When fcc Au (biaxially strained by +1.5% in the (111) plane) is calculated with HSE, the average volume per atom is 17.7 Å³ per atom. Experimentally, unstrained Au (Fm-3m) has a volume of 16.88 Å³/atom (293 K, diffraction).

We ran HSE on VWAs2 in Pmc21 and found that its average volume per atom is 15.5 Å³ per atom.